compound, symmetry, case, functional, remark, volume per atom [A^3/atom], observed
ScCdGa, P-6m2, -, PBEsol, -, 19.0, -
Ca3CdO4, "R-3m, rhombohedral", -, PBEsol, -, 13.4, -
Mg2Sn5S5Se2, "R3m, rhombohedral", "(10-10) biaxial strain, ε = -2.4%", MACE-MPA-0 (machine-learned potential), -, 23.5, -
Sr2HfTiSe6, "P4mm, tetragonal", under an applied pressure of 1 GPa, PET-MAD-S 1.6 (machine-learned potential), -, 27.2, -
Ga5As2Sb3, "R3m, rhombohedral", -, PET-MAD-S 1.6 (machine-learned potential), -, 26.5, -
Ag2GeS3, "Cc, monoclinic", -, r2SCAN, -, 22.2, Ag2GeS3 (Cmc21): volume = 22.06 Å³/atom (diffraction)
platinum monosulfide (PtS), "F-43m, cubic", -, PBEsol, -, 19.0, PtS (P42/mmc): volume = 18.36 Å³/atom (diffraction)
cubic CuRh2O4, -, -, r2SCAN, -, 11.0, "CuRh2O4 (I41/amd): volume = 10.76 Å³/atom (295 K, diffraction)"
FeIn3, P42/mnm, -, SevenNet-0 (machine-learned potential), doubtful: it relaxed to a cell whose proportions differ from the given one's by over 8%, 21.5, -
BaSrCa2Zn2N4, Amm2, -, PET-MAD-S 1.6 (machine-learned potential), -, 18.6, -
CuAu-ordered CuInS2, P-4m2, -1% uniaxial strain along [110], r2SCAN, -, 21.2, unstrained CuInS2 (I-42d): volume = 21.20 Å³/atom (diffraction)
In2Ge, "Fm-3m, cubic", -, PBEsol, -, 25.9, -
La2Pt2Pd4B, "I4/mmm, tetragonal", "(001) biaxial strain, ε = -1%", PET-MAD-S 1.6 (machine-learned potential), -, 17.4, -
Ba5Sb2OS, "P4/mmm, tetragonal", -, PBEsol, -, 35.2, -
Cu2CoSn, "F-43m, cubic", -, PBEsol, -, 13.1, -
RhCuAl4, "C2/m, monoclinic", -, LDA, -, 13.7, -
Ti10PdPt, "C2/m, monoclinic", -, r²SCAN+SOC, -, 16.4, -
Cu5AuSn2, "Amm2, orthorhombic", "(001) biaxial strain, ε = -1.5%", SevenNet-l3i5 (machine-learned potential), -, 15.5, -
VSn2O6, "P4_2/mnm, tetragonal", -, r2SCAN, not the ground state, 11.4, -
Rb4HgP2, "R-3m, rhombohedral", -, PBEsol, -, 38.9, -
defect pyrochlore lead metastannate, -, under an applied pressure of 4 GPa, PBEsol, -, 14.5, PbSnO3 (Fd-3m) at ambient pressure: volume = 15.39 Å³/atom (diffraction)
NbRu5Al4, P4/mmm, -, HSE06, -, 13.7, -
MnFe9CoPt, I4/mmm, I4/mmm order with 100% unlike pairs, MACE-MPA-0 (machine-learned potential), -, 12.2, -
W3MoSi2, Fmm2, -1% uniaxial strain along [100], CHGNet 0.3.0 (machine-learned potential), -, 14.6, -
Ca2Au4GaGe3, P-4m2, +1% uniaxial strain along [001], PET-OMat-S (machine-learned potential), -, 21.1, -
Ti5Nb, "Amm2, orthorhombic", -, r2SCAN, -, 17.4, -
MoFe4Au, "F-43m, cubic", "(001) biaxial strain, ε = -2%", PBEsol, doubtful, 12.0, -
Sr2TaNO3, Immm, +3% biaxial strain in the (001) plane, PET-OMat-S (machine-learned potential), -, 15.6, -
Sc4ZrSe, "C2/c, monoclinic", -, PBEsol, -, 23.1, -
Y2Cu4As5, I4/mmm, -, r2SCAN, -, 17.8, -
Zr2FeIr2CoAl2, P-4m2, +0.5% uniaxial strain along [001], r2SCAN, -, 15.0, -
Ta2FeSi2, "P4/mbm, tetragonal", under an applied pressure of 4 GPa, mBEEF, -, 13.5, -